{"compound": "TaVMoSi₆", "space_group": "P2", "system": "P = 3 GPa", "method": "PW91", "near-Fermi-level density of states (DOS, window half-width ≈ 0.2 eV) [states/eV per atom]": 0.401}
{"compound": "Al₃PAs₂", "space_group": "P3m1", "method": "MACE-MPA-0 (machine-learned potential)", "cell volume per atom [Å3/atom]": 22.4}
{"compound": "VSiC₂", "space_group": "P3m1", "system": "lattice fixed to that of MoSiC₂", "method": "PBEsol", "average distance from each atom to its closest neighbor [angstrom]": 1.932, "average distance from the V site to its 4 nearest neighbors [angstrom]": 1.987}
{"compound": "GaAl₃O₆", "space_group": "R3̄", "system": "ordered R3̄ structure with 12% unlike-atom pairs", "observed": "GaAl3O6 (alloy, R-3c): band gap = 7.88 eV (film, XPS energy-loss onset)", "method": "PBE0", "calculated band-gap energy [eV]": 7.48}